## ordered InSe0.5S0.5, atomically thin sheet, 2L, θ = 180°, Se atop In
HSE06@PBE results
computed smallest direct gap: 1.891 eV

## TiWCo4 (No. 216)
GGA-PBE results
net magnetic moment: 0.27 μB/atom

## RuIr (P4/mmm), 1 + 1 superlattice
LDA (VWN) results
resistivity times mean free path, ρλ (along c): 4.156 10⁻¹⁶ Ω m²

## BaSrZr2O6 (No. 51), 2/2 superlattice
rigid-ion Morse (force field) results
shear modulus (Hill average): 102.0 GPa
Young's modulus (Hill average): 257.6 GPa
Poisson's ratio (Hill average): 0.263
longitudinal speed of sound in a polycrystal: 7.434 km/s
transverse speed of sound in a polycrystal: 4.218 km/s
elastic Debye temperature: 571.6 K

## Cd2MgZnS2Se2 (No. 156), 1/1 superlattice
GGA-PBEsol results
hole mass (harmonic mean over directions): 0.342 m_e

## NaLiTaNbO6 (R3), 1 + 1 superlattice
MS2 results
mean electron effective mass: 1.28 m_e

## HfSnGeSiO8 (No. 35), 1/1 superlattice
GGA-PBEsol results
volume: 10.4 Å³/atom

## MoTeSe (No. 160)
PET-MAD-S 1.6+D3(BJ) (machine-learned potential) results
volume: 22.7 Å³/atom

## ordered Sn0.5Ge0.5C (No. 115)
GGA-PBEsol results
density: 6.468 g/cm³
mean distance to the nearest neighbour: 2.046 Å
lattice constant a: 3.385 Å
lattice constant c: 4.827 Å
mean distance from Ge to its 4 nearest neighbours: 2.010 Å

## HfSn3Se8 (No. 8)
PBE+D3(BJ) results
formation energy: -0.58 eV/atom

## HfS2, atomically thin sheet
PBE+D3(BJ) results
lattice constant a: 3.610 Å
mean distance to the nearest neighbour: 2.541 Å
height between the outermost atoms: 2.907 Å

## SnPtSe2S2 (No. 10), 4/4 superlattice
rev-vdW-DF2 results
formation energy: -0.42 eV/atom

## ZnMnS2 (No. 156)
HSE results
largest spin moment on one atom: 4.499 μB

## InSe, atomically thin sheet, bilayer, 0° twist, Se at the hollow site
PET-OMAD-S+D3(BJ) (machine-learned potential) results
binding energy of the two layers: 0.487 J/m²

## PdNiSeTe (P3m1)
GGA-PBE results
lattice constant a: 3.965 Å
lattice constant c: 5.520 Å
density: 8.215 g/cm³
mean distance to the nearest neighbour: 2.616 Å
mean distance from Se to its 6 nearest neighbours: 2.663 Å

## Ba2Cd2BiAsF2 (No. 11), 2/2 superlattice
GGA-PBE results
hole mass (harmonic mean over directions): 0.274 m_e
shear modulus (Hill average): 19.18 GPa
Young's modulus (Hill average): 49.29 GPa
Poisson's ratio (Hill average): 0.285
longitudinal speed of sound in a polycrystal: 3.108 km/s
transverse speed of sound in a polycrystal: 1.704 km/s

## NbWS3Te (No. 156), 1/1 superlattice
rev-vdW-DF2 results
volume: 20.2 Å³/atom

## rutile SnO2 (P42/mnm)
GGA-PBEsol results
density: 6.830 g/cm³
mean distance to the nearest neighbour: 2.067 Å
lattice constant a: 4.773 Å
lattice constant c: 3.216 Å
mean distance from Sn to its 6 nearest neighbours: 2.071 Å
experimental value: density 7 g/cm³ (cassiterite, synthetic), a = 4.72, c = 3.18 Å (powder, room-temperature XRD)

## FeCoPdPtB4 (No. 6), 1/1 superlattice
vdW-DF-cx results
remark: doubtful: it includes the strain energy of another functional's geometry
formation energy: -0.22 eV/atom

## As2SSeI2 (No. 31)
optB88-vdW results
hole mass (harmonic mean over directions): 0.646 m_e

## ordered Ge0.5Si0.5O2 (No. 31)
HSE06@PBE results
computed band gap: 4.94 eV

## TaTiB4 (No. 191), 1/1 superlattice
GGA-PBE results
density of states within about 0.4 eV of the Fermi level: 0.230 states/eV per atom

## RuNiGeSi (No. 6)
r2SCAN+rVV10 results
formation energy: -0.43 eV/atom

## Ag2In5Sn (No. 99)
r²SCAN results
volume: 23.6 Å³/atom